First-principles data

At the HSE06@PBE level, the OSeZr(100) surface (space group P4/nmm) (slab thickness = 9.1 Å) shows a theoretical direct band gap of 2.017 eV.

According to DFT-PBEsol, the 2H-LiNbS₂(112̄0) surface (slab thickness = 6.7 Å) (remark: doubtful: the gap is so narrow that the bands may be crossed or inverted) has a theoretical direct band gap of 0.102 eV.

As measured, NOTa (P21/c) has a smallest direct gap of 2.67 eV (powder, optical). According to DFT-PBEsol, beta-NOTa has a theoretical direct band gap of 2.073 eV.

According to LAK, the CaC2-type BaO₂(001) surface (slab thickness = 10.1 Å) has a theoretical direct band gap of 2.981 eV.

According to PBE0@PBE, the IPZn₂(112̄0) surface (space group P3m1) (slab thickness = 4.0 Å) has a theoretical direct band gap of 4.746 eV.

Experimentally, MgSiO3 (enstatite, Pbca) has a band gap of 8.8 eV (300 K, normal-incidence specular reflectance). At the PBE+D3(BJ) level, bridgmanite (MgSiO3) (space group Pnma) shows a theoretical direct band gap of 6.221 eV.

At the HSE06@PBE level, the C₂Mg(001) surface (space group I4/mmm) (slab thickness = 8.4 Å) shows a theoretical direct band gap of 4.121 eV.

At the DFT-PBE level, HfSnS4 (space group Imma) shows a theoretical direct band gap of 0.351 eV.

According to DFT-HSE06, a sheet of GaSeTeTl (space group P3m1) (layer number N = 1) has a theoretical direct band gap of 2.003 eV.

At the HSE06@PBE level, a sheet of SSeSn (space group P3m1) (3 monolayers) shows a theoretical direct band gap of 1.755 eV.

At the DFT-PBE level, the BiGa₂Sb(112̄0) surface (space group R3m) (slab thickness = 4.5 Å) shows a theoretical direct band gap of 1.152 eV.

According to DFT-r2SCAN, the (100) surface of GeSiO4 (space group Pmn21) (8.3 Å film) has a theoretical direct band gap of 1.914 eV.

In the lab, bulk InSb (ZnS type, F-43m) shows a band gap of 0.17 eV (298 K). According to rev-vdW-DF2, the wurtzite InSb(112̄0) surface (slab thickness = 6.9 Å) has a theoretical direct band gap of 1.057 eV.

According to SCAN, the Al₂N₅Sc₃(001) surface (space group Immm) (slab thickness = 15.2 Å) has a theoretical direct band gap of 0.953 eV.

According to HSE06@PBE, the Si₅Sn(010) surface (space group Imm2) (film thickness: 11.9 Å, termination: H) has a theoretical direct band gap of 1.234 eV.

At the PBE+D3(BJ) level, the (110) surface of Ga4GeS8 (space group C2/m) (3.5 Å film) (remark: doubtful: the cells may differ in a second way, such as a distortion that only some of them made, so their differences needn't come from the stated change) shows a theoretical direct band gap of 1.422 eV.

According to vdW-DF, the CdMg₂O₄Zn(112̄0) surface (space group R3m) (slab thickness = 4.7 Å) has a theoretical direct band gap of 0.994 eV.

According to PBE0@PBE, the As₂Ga₃P(100) surface (space group Imm2) (slab thickness = 8.0 Å) has a theoretical direct band gap of 2.686 eV.

At the DFT-PBE level, AlGaN₂ (space group P4̄m2) shows a theoretical direct band gap of 2.766 eV.

In experiments on CaO (Fm-3m), the smallest direct gap is 6.88 eV (NaCl type, single crystal, 2 K, direct gap at X point). At the WC level, rock-salt CaO (space group Fm-3m) shows a theoretical direct band gap of 3.948 eV.

At the HSE06@PBE level, CdS₂Zn (space group P3m1) shows a theoretical direct band gap of 2.267 eV.

Experiment gives bulk AlP (F-43m) a smallest direct gap of 3.62 eV (experimental value from Madelung's handbook). At the DFT-HSE06 level, the zinc blende AlP(110) surface (slab thickness = 7.7 Å) shows a theoretical direct band gap of 2.540 eV.

In experiments on bulk GaSe (ε, P-6m2), the smallest direct gap is 2.03 eV (single crystal, 300 K, from excitonic lineshape fit to absorption edge, E perpendicular to c, optical absorption). According to PBEsol+D3(BJ), a sheet of GaSe (space group P-6m2) (2 layers) has a theoretical direct band gap of 1.451 eV.

At the HSE06@PBE level, a sheet of Hf₂S₄Se₂Zr (space group C2/m) (layer number N = 1) shows a theoretical direct band gap of 1.975 eV.